Calculated properties

With SevenNet-l3i5 (machine-learned potential), we obtain for orthorhombic BaZn$_2$O$_3$ (Immm) a bulk modulus of 108 GPa. Calculations on tetragonal Y$_6$Ga$_3$O$_2$ (I4/mmm) with SevenNet-l3i5 (machine-learned potential) yield a bulk modulus of 75 GPa. Calculations on hexagonal Nb$_3$AlN$_2$ (P6$_3$/mmc) with SevenNet-l3i5 (machine-learned potential) yield a bulk modulus of 175 GPa. Calculations on monoclinic La$_3$Ru$_2$Ge$_3$ (C2/m) (same cell size and shape as La$_3$Ru$_2$Sn$_3$) with DFT (PBEsol) yield a bulk modulus of 40 GPa. With PET-MAD-S 1.6 (machine-learned potential), we obtain for tetragonal Ba$_2$Pt$_4$CuGe$_3$ (P$\bar{4}$m2) a bulk modulus of 97 GPa. With MACE-MPA-0 (machine-learned potential), we obtain for SrMg6Zn4 (P-6m2) a bulk modulus of 38 GPa. With DFT (r2SCAN), we obtain for tetragonal BaPbO$_2$ (P4/mmm) a bulk modulus of 86 GPa. Calculations on FeRhPd2 (P4/mmm) with DFT (r2SCAN) yield a bulk modulus of 202 GPa. Calculations on monoclinic MoP$_2$ (C2/m) with SevenNet-l3i5 (machine-learned potential) yield a bulk modulus of 171 GPa. Experiment gives MoP2 (Cmc21) a bulk modulus of 238 GPa (equation-of-state fit to compression data). Calculations on orthorhombic YNiMn (Pmma) with MACE-MPA-0 (machine-learned potential) (remark: doubtful: it relaxed to a cell whose proportions differ from the given one's by over 8%) yield a bulk modulus of 84 GPa. With PET-OMat-S (machine-learned potential), we obtain for orthorhombic Ta$_2$Mn$_3$Al (Cmmm) a bulk modulus of 186 GPa. Calculations on ZrMo3 (Fm-3m) with DFT (r2SCAN) yield a bulk modulus of 213 GPa.